Calculated properties

orthorhombic CrB4 (chromium tetraboride) in Immm; r2SCAN; rate of change of the top mode's frequency with pressure 4.5 cm-1/GPa; Grüneisen parameter of the highest-frequency mode 1.30; minimum mode Grüneisen parameter for frequencies at or above 50 cm-1 0.47; bulk modulus 279 GPa; vs measured: CrB4 (Pnnm): bulk modulus = 232 GPa
tetragonal PtNi3 in I4/mmm; r2SCAN; rate of change of the top mode's frequency with pressure 2.8 cm-1/GPa; Grüneisen parameter of the highest-frequency mode 2.38; minimum mode Grüneisen parameter for frequencies at or above 50 cm-1 2.1; bulk modulus 225 GPa
rhombohedral AgAsSe2 in R-3m; r2SCAN; rate of change of the top mode's frequency with pressure 2.9 cm-1/GPa; Grüneisen parameter of the highest-frequency mode 1.03; minimum mode Grüneisen parameter for frequencies at or above 50 cm-1 1.03; bulk modulus 71 GPa
beta-digallium triselenide; r2SCAN; rate of change of the top mode's frequency with pressure 4.3 cm-1/GPa; Grüneisen parameter of the highest-frequency mode 0.52; minimum mode Grüneisen parameter for frequencies at or above 50 cm-1 0.0; bulk modulus 34 GPa; vs measured: bulk modulus = 51 GPa (powder, high-pressure X-ray diffraction)
C16 NiZr2 in I4/mcm; r2SCAN; rate of change of the top mode's frequency with pressure 5.3 cm-1/GPa; Grüneisen parameter of the highest-frequency mode 3.13; minimum mode Grüneisen parameter for frequencies at or above 50 cm-1 0.4; bulk modulus 121 GPa; vs measured: bulk modulus = 119 GPa (CuAl2 (C16) type, extrapolated to 0 K)
orthorhombic As (arsenic) in Cmce; r²SCAN+rVV10; rate of change of the top mode's frequency with pressure 1.6 cm-1/GPa; Grüneisen parameter of the highest-frequency mode 0.15; minimum mode Grüneisen parameter for frequencies at or above 50 cm-1 -3.9; bulk modulus 27 GPa; vs measured: As (R-3m): bulk modulus = 41.2 GPa (single crystal, single-crystal X-ray diffraction in helium at room temperature)
tetragonal Rh4SrSi3 in P4/mmm; r2SCAN; rate of change of the top mode's frequency with pressure 2.8 cm-1/GPa; Grüneisen parameter of the highest-frequency mode 0.71; minimum mode Grüneisen parameter for frequencies at or above 50 cm-1 0.61; bulk modulus 96 GPa
AgCu2PS4 in I-42m; r2SCAN; rate of change of the top mode's frequency with pressure 7.4 cm-1/GPa; Grüneisen parameter of the highest-frequency mode 1.22; minimum mode Grüneisen parameter for frequencies at or above 50 cm-1 0.62; bulk modulus 79 GPa